1. orthorhombic CuMg2 [Fddd]: r2SCAN+rVV10 formation energy -0.1 eV per atom [experiment: formation enthalpy = -29.5 kJ/mol (orthorhombic, 298 K)]
2. tetragonal BeB2S4 [I-4]: r2SCAN high-frequency dielectric constant ε∞ 6.05, min. optical phonon freq. (Γ point) 233 cm⁻¹, highest phonon frequency at Γ with the non-analytical term correction 734 cm⁻¹, average frequency ω_avg of the polar lattice vibrations 571 cm⁻¹
3. rhombohedral GaIrSi6 [R-3m]: r2SCAN formation energy -0.2 eV per atom
4. rutile MoO2: r2SCAN+U mean atomic volume 12 Å3/atom [experiment: volume = 11.02 Å³/atom (diffraction)]
5. NaVO3 [R-3]: r2SCAN+rVV10 formation energy -2.5 eV per atom [experiment: NaVO3 (monoclinic, C2/c): formation enthalpy = -1147 kJ/mol, or -2.378 eV/atom (298 K)]
6. trigonal Y2Sr6LiO9(2-1-12) surface [P-31m]: r2SCAN E_vac − EF 2.9 eV
7. Pm3Pd20As6 [Fm-3m]: r2SCAN formation energy -0.6 eV per atom
8. orthorhombic Ca5YPbCBiO [Pmmm]: revTPSS net spin moment 0.0 Bohr magnetons per atom
9. tetragonal Ni2Sc2GeTe(213) surface [I-42d], no spin: r2SCAN (remark: may be polar) surface formation energy 1.5 J/m2
10. orthorhombic Ti2MnO5 [Cmcm]: HSE06, on the structure from r2SCAN+U high-frequency dielectric constant ε∞ 4.79
11. orthorhombic Sn2OIF [Cccm]: MS2 D_calc 5.97 g/cc
12. MoB3As5 [P3m1]: HSE06 calculated bandgap energy 0.8 eV
13. triclinic RuN3F2 [P-1], start: r²SCAN: GW (G0W0@r2SCAN) calculated bandgap energy 4.4 eV
14. orthorhombic AlMnB [Cmcm]: r2SCAN bulk elastic modulus 128 GPa
15. kyanite (Al2SiO5): HSE06 calculated minimum direct energy gap 7.83 eV, D_calc 3.67 g/cc, decomposition energy ΔEd (compound minus competing phases) 12 meV atom⁻¹ [experiment: band gap = 9.4 eV (kyanite, 300 K, normal-incidence specular reflectance), density = 3.61 g/cm³ (kyanite)]
16. rhombohedral In4S5 [R-3m]: r2SCAN+rVV10 bulk elastic modulus 49 GPa